Computed values

Compound  Symmetry  System  Functional  Mean atomic volume [Å3/atom]  measured
CuAgMg4  I422, No. 97  -  r²SCAN+SOC  19  -
YLa2O3  P-3m1, No. 164  (0001)-plane biaxial strain: +2.4%  rSCAN  16  -
NiMo2B2  Immm, No. 71  -  GGA-PBEsol  10  volume = 10.23 Å³/atom (diffraction)
AlTa2  I4/mmm, No. 139  -  rev-vdW-DF2  17  -